First-principles data

| Crystal | Symmetry | Case | Theory | Remark | Result | measured |
|---|---|---|---|---|---|---|
| Mg8TiSi3O16 | Pm | - | MACE-MPA-0+D3(BJ) (machine-learned potential) | - | volume 10.7 Å³ per atom | - |
| NaCl-type GaTe | - | +1.5% axial strain in the [001] direction | OFR2 | - | density of states within about 0.2 eV of the Fermi level 0.401 states/eV per atom; mean Fermi velocity 11.11 10⁵ m/s; energy relative to the unstrained cell 0.666 meV/atom; uniaxial stress, positive in tension 1.129 GPa | - |
| As2In5N3 | I4/mmm, #139 | - | MS-B86bl | doubtful: it includes the strain energy of another functional's geometry | energy of formation 0.55 eV per atom | - |
| O3Sc2 | R3m, #160 | - | DFT-PBEsol | - | theoretical smallest direct gap 3.562 eV | O3Sc2 (Ia-3): band gap = 6.3 eV |
| Ni3Pt5 | Cmmm, #65 | - | DFT (r2SCAN) | - | density 17.36 g/cm³; mean distance to the nearest neighbour 2.633 Å; lattice constant a 7.455 Å; lattice constant b 7.704 Å; lattice constant c 3.836 Å; mean distance from the Pt site to its 12 nearest neighbours 2.696 Å | - |
| Bi2GaSbTe6 | Pm, #6 | - | rVV10 | - | density of states within about 0.2 eV of the Fermi level 0.185 states/eV per atom | - |
| F6FePt | P-31c, #163 | moments aligned ferromagnetically | DFT-PBEsol | - | energy of formation -1.60 eV per atom | - |
| CS2Sc4Se | Imma, #74 | ordered Imma structure with 62% unlike-atom pairs | hybrid DFT (HSE06) | doubtful: it includes the strain energy of another functional's geometry | energy of formation -1.70 eV per atom | - |
| VCu3 | P63/mmc | - | HISS | - | net moment 0.00 μB per atom | - |
| Li2S3U | C2/m, #12 | - | PBEsol+U | - | net moment 0.33 μB per atom | - |
| CrHgO2 | R-3m | on the lattice of CrZnO2 | DFT (r2SCAN) | - | theoretical band gap 0.00 eV | - |
| VW3S3Se5 | P3m1 | - | rev-vdW-DF2 | - | energy of formation -0.74 eV per atom | - |
| Nb2TaTiW4 | C2/m, #12 | - | PET-OMat-S (machine-learned potential) | - | volume 16.9 Å³ per atom | - |
| Al2Co4CrV | R-3m, #166 | - | DFT (r2SCAN) | - | net moment 0.62 μB per atom | - |
| Bi2Te3 | Fdd2, #43 | +1% (100) biaxial strain | hybrid DFT (HSE06) | - | theoretical band gap 0.66 eV | unstrained Bi2Te3 (R-3m): band gap = 0.15 eV (300 K) |
| Ni3Te4 | C2/m, #12 | - | DFT-PBEsol | - | energy of formation -0.26 eV per atom | - |
| Co2NiPd6 | Fmmm, #69 | +0.75% (001) biaxial strain | PBEsol+DMFT | - | theoretical band gap 0.00 eV | - |
| InPd5 | C2/m, #12 | - | DFT-PBEsol | - | volume 15.2 Å³ per atom | - |
| RbTiSe2 | C2/c | - | PET-OMat-S (machine-learned potential) | - | volume 34.5 Å³ per atom | - |
| Ti3Rh | Cmcm | - | r2SCAN+SOC | - | energy of formation -0.47 eV per atom | - |
| Sr2AlBiO6 | I4/m | - | OFR2 | - | energy of formation -2.35 eV per atom | - |
| KSe4TaTl2 | I-42m, #121 | - | DFT (r2SCAN) | - | bulk modulus 20 GPa | - |
| KRuF2Cl2 | P4/mmm | - | MACE-MPA-0 (machine-learned potential) | without LO-TO splitting | top optical phonon 465 cm⁻¹ | - |
| Ce2O3 | P-3m1 | -3% biaxial strain in the (11-20) plane | DFT-PBEsol | - | spin polarisation near the Fermi level 92.50 %; largest spin moment on one atom 0.886 μB; energy relative to the unstrained cell 16.76 meV/atom; mean in-plane stress, positive in tension -5.944 GPa | - |